Simulation summary

When B2CTe in I-42d is calculated with DFT-PBEsol, the mean atomic volume is 11 Å^3/atom.

We ran hybrid DFT (HSE06) on Al5 Rh4 Ti1 in P4/mmm (remark: doubtful: it includes the strain energy of another functional's geometry) and found that its ΔEf is -1.2 eV atom⁻¹.

We ran DFT (r2SCAN) on Ba1 Ca2 Pt1 Y1 in P4/mmm and found that its mean atomic volume is 37 Å^3/atom.

When Hf1 Si1 V1 in P4/nmm is calculated with DFT (LDA) (remark: doubtful: it includes the strain energy of another functional's geometry), the ΔEf is -0.8 eV atom⁻¹.

We ran DFT-PBEsol on Ca6 S8 Ti1 in Fm-3m and found that its ΔEf is -2.0 eV atom⁻¹.

We ran optB88-vdW on Hf1 Se1 Te1 in P3m1 and found that its density of states within about 0.2 eV of the Fermi energy is 0.147 states/eV per atom.

When Bi1 K1 Te2 in R3m (under 3 GPa) is calculated with DFT-PBEsol (remark: without LO-TO splitting), the maximum zone-center phonon frequency (no LO-TO splitting) is 149 cm^-1.

When Nb2 Sc1 Si1 in P4/mmm is calculated with DFT-PBEsol, the ΔEf is -0.3 eV atom⁻¹.

We ran r²SCAN+D4 on Ga2 S1 Se3 Zn1 in Cm (remark: doubtful) and found that its hole effective mass mh* harmonically averaged over directions is 0.370 mₑ.

When zinc-blende ZnSe (uniaxially strained by +3% along [001]) is calculated with DFT (LDA), the mean atomic volume is 22 Å^3/atom. Experimentally, unstrained ZnSe (F-43m) has a volume of 22.76 Å³/atom (diffraction).

When Ga1 Ge1 Hf1 in Imma is calculated with r²SCAN+SOC, the calculated band gap is 0.0 eV.

When Cs2 Pd1 Se2 in Immm (in the Cs2PdS2 lattice) is calculated with r²SCAN+D3(BJ)-ATM, the static dielectric constant is 8.

When Ag8SF6 in R-3 (+1% biaxial strain in the (10-10) plane) is calculated with hybrid DFT (HSE06), the calculated band gap is 1.1 eV.

When Pb1 S3 Sn1 in C2/m is calculated with vdW-DF-cx (remark: without LO-TO splitting), the maximum zone-center phonon frequency (no LO-TO splitting) is 335 cm^-1.

When C3 Mo1 Nb1 W1 in Cm is calculated with DFT (r2SCAN), the cell parameter a is 7.650 angstrom, the b-axis length is 2.949 angstrom, the unit-cell parameter c is 5.872 angstrom, the mass density is 10.51 g/cm^3, the avg. NN distance rNN is 2.183 angstrom and the ∠(a, c) of the conventional cell is 102.9 deg.

When Cs2MnCl4Br2 in I4/mmm is calculated with hybrid DFT (HSE06), the mean atomic volume is 33 Å^3/atom.